Simulation summary

compound	symmetry	system	measured	functional	remark	result
MgZnGeS$_4$	I-4, #82	+2.4% [110] uniaxial strain	-	r²SCAN	-	volume per atom 22 Å^3/atom
Zr$_5$Ni$_3$	P4/mmm, #123	-	-	r²SCAN	-	formation energy per atom -0.3 eV atom⁻¹
AgAl$_3$As$_2$Se$_2$	P-4m2, #115	-	-	WC	-	formation energy per atom -0.5 eV atom⁻¹
EuMg2Au	Cmcm	-	-	MACE-MPA-0 (machine-learned potential)	-	formation energy per atom -0.5 eV atom⁻¹
Si$_3$CGe$_2$	I-4m2, #119	-	-	BLYP	-	volume per atom 18 Å^3/atom
CuCdGaS$_3$	Cm, #8	ε$_{biax}$ = +1.5% in the (001) plane	-	GGA-PBEsol	-	wavenumber of the lowest-lying optical phonon at the Brillouin zone centre (negative if imaginary) 58.75 cm^-1
La$_4$RuIrAg$_2$	Pm, #6	-	-	r2SCAN+rVV10	-	electronic DOS in a window of about ±0.4 eV centered on the Fermi energy 0.634 states/eV per atom
CuCrO$_2$	Cmcm, #63	-	CuCrO2 (R-3m): ordered moment = 2.8 μB (single crystal, for Cr, 5 K, neutron diffraction)	SOGGA	-	largest atomic spin magnetic moment 2.643 μ_B
Sc2SeTe	R-3m	-	-	GGA-PBEsol	-	volume per atom 22 Å^3/atom
AuPS$_2$	Cm, #8	-	-	HSE06+D3	-	calculated band gap E$_g$ 1.1 eV
SO3	P21/c	+0.75% biaxial strain in the (001) plane	-	DD-RSH-CAM	-	calculated smallest direct gap 10.99 eV
Sr$_3$TaN$_3$	Cmcm, #63	lattice fixed to that of Ca$_3$TaN$_3$	-	GGA-PBEsol	doubtful	average electronic part of the relative permittivity 7.862; directionally averaged long-wavelength refractive index 2.804
LiSc$_2$AuO$_2$Te$_2$	P-4m2, #115	-	-	LDA	-	volume per atom 17 Å^3/atom
BaSrMgAs$_2$	Cmc2$_1$, #36	-	-	GGA-PBEsol	-	formation energy per atom -1.1 eV atom⁻¹
anticotunnite Li$_2$S	-	-	-	PBEsol+D3(BJ)	-	calculated band gap E$_g$ 3.8 eV
Li$_2$BaSnTe$_2$Se$_2$	Fmm2, #42	-	-	N12-SX	-	calculated smallest direct gap 1.833 eV